PtLuAs (P6_3/mmc)
functional: HSE06
calculated band gap: 0.00 eV

Zr9Nb4O3 (P63/mmc)
functional: r²SCAN
calculated band gap: 0.00 eV

PaBa2Cs3S6 (C2/m)
functional: HSE06
calculated band gap: 3.37 eV

KAuCl4 (P21/c)
functional: HSE06
calculated band gap: 2.56 eV

Na2Cr2PuS6 (C2/m)
functional: HSE06
calculated band gap: 1.90 eV

SnSeS (P6_3mc)
functional: HSE06
calculated band gap: 1.44 eV
experiment: SnSeS (alloy, P-3m1): band gap = 1.59 eV (nanostructure, diffuse reflectance)

Na2VF5 (C2/c)
functional: HSE06
calculated band gap: 3.79 eV

K2P2S6 (Immm)
functional: HSE06
calculated band gap: 2.63 eV

LaBa2SbO6 (C2/m)
functional: r²SCAN
calculated band gap: 4.79 eV

Nb3RhSe6 (P6_322)
functional: HSE06
calculated band gap: 0.00 eV

AmCs2Cl8 (C2/m)
functional: HSE06
calculated band gap: 2.11 eV

ZnCu2Zr2 (P4/mbm)
functional: r²SCAN
calculated band gap: 0.00 eV